InGaAsBi (R3m) by LDA → c44 21.23 GPa, Hill-averaged Poisson ratio 0.299, polycrystalline longitudinal elastic wave velocity vl 3.557 km s⁻¹, transverse sound velocity vt of the polycrystalline aggregate 1.903 km s⁻¹, elastic Debye temperature θD 205.0 K
ordered In₀.₅Sc₀.₂₅Al₀.₂₅N (R3m), +1% biaxial strain in the (0001) plane, other dimensions held by SevenNet-0 (machine-learned potential) → E_strain 3.047 meV atom⁻¹, mean in-plane stress (negative in compression) 4.145 GPa
Bi₂FeAlO₆ (R3), +2% biaxial strain in the (0001) plane by r²SCAN (remark: not the ground state; doubtful: two programs disagree under PBEsol) → electron effective mass m* 2.53 m_0
chalcopyrite AgGaS₂ (I-42d) by PBEsol → K0 73 GPa [experimental value: bulk modulus = 60 GPa (give or take 8, by high-pressure x-ray diffraction)]
TaAg₃ (Pm-3m) by LDA → mean atomic volume 17 Å^3/atom
PdCu₅Sn₂ (Pm), +0.5% uniaxial strain along [100] by PBEsol → DOS within ~0.2 eV of EF 0.302 states/eV per atom, E_strain 0.157 meV atom⁻¹, uniaxial stress (tension positive) 0.534 GPa
Nb₇MoN₈ (Pmm2) by r²SCAN → computed band gap Eg 0.0 eV
Fe₄Co₃Ni (P4/mmm), +1% uniaxial strain along [110] by PBE → unit-cell edge length a 4.038 Å, lattice constant c 5.654 Å, theoretical density 8.265 g/cm^3, nearest-neighbor distance averaged over all atoms 2.462 Å, d_min(Ni–first shell) 2.471 Å, longest Ni–neighbour distance in the first coordination sphere 2.471 Å
MgZnO2 (Cmmm), +1.6% biaxial strain in the (001) plane, other dimensions held by r²SCAN (remark: without LO-TO splitting) → highest Γ-point phonon frequency 587 1/cm
B2 NiMn, -2% biaxial strain in the (001) plane by PBE → lowest q = 0 optical phonon frequency ν_opt (minus sign if imaginary) 235.3 1/cm
AlNbO4 (P-4m2) by PBE (remark: without LO-TO splitting) → highest Γ-point phonon frequency 709 1/cm
HgPSe2 (R-3m), at 1 GPa by PBE → DOS within ~0.2 eV of EF 0.488 states/eV per atom, average vF 6.857 10⁵ m/s
ordered Sn₀.₅Ge₀.₅Se (R3m) by PET-OMAD-S (machine-learned potential) → mean atomic volume 24 Å^3/atom
CdZnSn2O6 (R3), -1% uniaxial strain along [11-20] by PET-OMAD-S (machine-learned potential) → mean atomic volume 12 Å^3/atom
Sn₂ZrSiO₆ (Amm2) by r²SCAN → electron effective mass m* 0.34 m_0
VWSe2Te2 (P3m1), on the lattice of TaWSe2Te2 by PBE → magnetic moment 0.1 μB/atom
ordered Hf₀.₅Zr₀.₅S₂ (P-3m1), -1.6% uniaxial strain along [1-100] by PBE+D3(BJ) → static dielectric constant κ 34
epsilon-InSe, +1.5% biaxial strain in the (0001) plane by HSE03 → computed minimum direct band gap 0.601 eV [experimental value: unstrained InSe (P-6m2): band gap = 1.31 eV (4 K, near-band-edge photoluminescence peak)]
ScCu₂GaO₄ (P-3m1) by MACE-MPA-0+D3(BJ) (machine-learned potential) → K0 131 GPa
α-WB, -2% uniaxial strain along [110] by SevenNet-0 (machine-learned potential) → E_strain 1.251 meV atom⁻¹, uniaxial stress (tension positive) -1.898 GPa
KCdLuH6 (P3m1) by r²SCAN → mean atomic volume 11 Å^3/atom
ordered Si₂.₅Ge₀.₅C₂ (Cm), +0.5% uniaxial strain along [100] by PBEsol → longest Si–neighbour distance in the first coordination sphere 1.969 Å, mean strain normal to the load axis -0.099 %
CoSb (P6₃/mmc), on the lattice of CoAs by PBEsol → computed band gap Eg 0.0 eV
Pb2SnZrO6 (Fm-3m) by mBJ → orientationally averaged effective hole mass (harmonic average) 0.660 m_0
Cu2CoNi (I-4m2) by PET-OMat-S (machine-learned potential) → lowest q = 0 optical phonon frequency ν_opt (minus sign if imaginary) 187.2 1/cm
Bi₂TaSbO₈ (Cm) by PBEsol → electron effective mass m* 1.01 m_0
LiF (Fm-3m), +0.5% biaxial strain in the (001) plane by PBE → static dielectric constant κ 11 [experimental value: unstrained LiF (Fm-3m): static permittivity = 9.1 (single crystal, 293 to 298 K, at 10 GHz)]
HgNb₂ (P6₃/mmc), on the lattice of MgNb2 by PBEsol → nearest-neighbor distance averaged over all atoms 2.740 Å, mean distance between the mercury site and the 11 closest atoms 2.914 Å
alpha-quartz SiO₂, at 3 GPa by PET-OMat-S (machine-learned potential) → mean atomic volume 12 Å^3/atom [experimental value: SiO2 (P3121) at ambient pressure: volume = 12.58 Å³/atom (diffraction)]
CSiO₄ (F-43m) by LDA → mean atomic volume 13 Å^3/atom
SrPbTi2O6 (I-42m) by PBE+U (remark: doubtful) → orientationally averaged effective hole mass (harmonic average) 1.527 m_0
B3 AlP, on the lattice of GaP by GW (G₀W₀@PBE) → computed band gap Eg 2.4 eV [experimental value: unstrained AlP (F-43m): band gap = 2.43 eV]